r²SCAN+U gives Sr2CuO3 in Immm a bulk modulus B_0 of 108 GPa.
r²SCANh predicts that Sn4GePI in I-4, tetragonal has a computed minimum vertical gap between the valence and conduction bands of 0.22 eV, a theoretical density of 5.42 g/cm³ and a decomposition energy (negative if stable) of 107 meV per atom.
r²SCAN+rVV10 predicts that BaCsP in P4/nmm, tetragonal has a G of 6.3 GPa and an elastic modulus (E) of 16.7 GPa.
Experimentally, AlBO3 (R-3c) has a volume of 7.91 Å³/atom (diffraction). r²SCAN predicts that AlBO3 (aluminum orthoborate) in Pbca, orthorhombic (spin polarization neglected) has an atomic volume of 8 Å^3/atom.
LDA predicts that Ac2AsI2 in R-3m, rhombohedral has a formation enthalpy of -1.5 eV/atom.
r²SCAN gives Al4ZnON4 in R3m, rhombohedral a magnetic moment of 0.0 μB/atom.
r²SCAN predicts that Zr2B3 in Cmcm (spin-orbit: if heavy) has a line resistivity at 8 nm linewidth and 300 K (square cross-section, r2SCAN with any spin-orbit coupling correction) of 22.3 μΩ-cm.
r²SCAN predicts that Mo4BaO8 in P-1, triclinic has a G of 47 GPa and an elastic modulus (E) of 124 GPa.